[HSE06+D3(BJ)] Sb₃ScSeTe₅ in R3m: computed minimum direct band gap = 0.474 eV, directional harmonic mean hole mass ⟨1/m_h*⟩⁻¹ = 0.195 m_0
[DD-RSH-CAM] ordered Mg₀.₂₅Cd₀.₇₅S in R3m: computed minimum direct band gap = 3.231 eV
[LC-ωPBE] sodium oxide (NaO) in P6₃/mmc: computed minimum direct band gap = 9.717 eV
[DFT-HSE06] ordered KBr₀.₅I₀.₅ in R-3m: computed minimum direct band gap = 4.796 eV
[DD-PBE0+SOC] Mg2GeO4 in Cmc21: computed minimum direct band gap = 6.607 eV; vs observed: Mg2GeO4 (spinel, Fd-3m): optical gap = 5.1 eV (film, spectroscopic ellipsometry)
[DFT-HSE06] AgIIn₂S₃ in Cm: computed minimum direct band gap = 1.803 eV
[LC-ωPBE] magnesium copper hafnium telluride (MgCu₂HfTe₄) in I-42m, -1% biaxial strain parallel to (001): computed minimum direct band gap = 6.257 eV
[RS-DDH] B₂CaO₆Si in R-3: computed minimum direct band gap = 9.525 eV
[HISS] SC16 AsGa, +1.5% biaxial strain parallel to (111): computed minimum direct band gap = 0.199 eV, ΔE vs. the undeformed cell = 5.148 meV per atom, average in-plane stress (tensile positive) = 2.537 GPa; vs observed: unstrained AsGa (zincblende, F-43m): band gap = 1.43 eV
[OFR2] Y2Ga2AlN5 in R3m: computed minimum direct band gap = 1.656 eV
[DFT (LDA)] barium strontium zinc oxide (BaSr₂Zn₃O₆) in C2: computed minimum direct band gap = 2.178 eV
[DFT-HSE06] strontium calcium selenide (SrCa₂Se₃) in P-3m1: computed minimum direct band gap = 3.915 eV, directional harmonic mean hole mass ⟨1/m_h*⟩⁻¹ = 0.416 m_0
[ωB97X] Si in C2/m: computed minimum direct band gap = 5.832 eV; vs observed: Si (diamond, Fd-3m): smallest direct gap = 3.4 eV (approximate)
[DFT (LDA)] wurtzite AlN: computed minimum direct band gap = 4.291 eV; vs observed: band gap = 6.0 eV (wurtzite, 300 K)
[DFT-PBEsol] beta-Ga₂O₃ in C2/m, -1.6% [100] uniaxial strain: computed minimum direct band gap = 2.290 eV; vs observed: unstrained Ga2O3 (β, C2/m): smallest direct gap = 4.9 eV (ARPES)
[DD-RSH-CAM] potassium chloride (KCl₂) in I4/mmm, lattice parameters set to RbCl₂ values: computed minimum direct band gap = 7.182 eV
[MGGAC] AuClCs₃I₂Rb in Pm: computed minimum direct band gap = 3.566 eV
[DFT-r2SCAN] Ca4N2HCl in R-3m: computed minimum direct band gap = 2.579 eV
[DFT-HSE06] BaS3 in Cmcm: computed minimum direct band gap = 1.924 eV; vs observed: BaS3 (P-421m): optical gap = 2.6 eV (give or take 0.1, at room temperature, from a Tauc plot of transmittance, on a polycrystalline film)
[DFT-HSE06] HgO2 in Pa-3 (remark: doubtful): computed minimum direct band gap = 0.880 eV
[SCAN] Ba2Sr2P2O in I4/mmm: computed minimum direct band gap = 0.937 eV
[r²SCAN50] Cs2NaRhF6 in Fm-3m, +3% biaxial strain in the (001) plane: computed minimum direct band gap = 8.830 eV
[DFT-HSE06] ordered CdS₀.₂₅Se₀.₅Te₀.₂₅ in Amm2: computed minimum direct band gap = 1.087 eV
[DFT-HSE06] ordered In₀.₅Ga₀.₂₅Al₀.₂₅As in R3m: computed minimum direct band gap = 0.794 eV
[BLYP] ordered In₀.₂₅Al₀.₇₅P in P-43m: computed minimum direct band gap = 1.873 eV
[DFT-r2SCAN] PbSSeSn in R3m (remark: doubtful: the gap is so narrow that the bands may be crossed or inverted): computed minimum direct band gap = 0.098 eV
[DFT-r2SCAN] calcium telluride (CaTe₃) in Aea2 (remark: doubtful: the gap is so narrow that the bands may be crossed or inverted): computed minimum direct band gap = 0.124 eV
[DFT (LDA)] rock-salt BaO in Fm-3m, +0.5% biaxial strain in the (110) plane: computed minimum direct band gap = 1.771 eV; vs observed: unstrained BaO (NaCl type, Fm-3m): smallest direct gap = 3.98 eV (single crystal, 2 K, direct gap at X point)
[BEEF-vdW] COSc₂ in R-3m: computed minimum direct band gap = 0.559 eV
[evGW0@r²SCAN] GaPbIO6 in P312, +1% biaxial strain in the (0001) plane: computed minimum direct band gap = 4.545 eV
[PBEsol0] HfSSe in P3m1, under 8 GPa: computed minimum direct band gap = 2.307 eV
[SCAN0] cesium magnesium hydride (Cs₂MgH₄) in I4/mmm: computed minimum direct band gap = 5.221 eV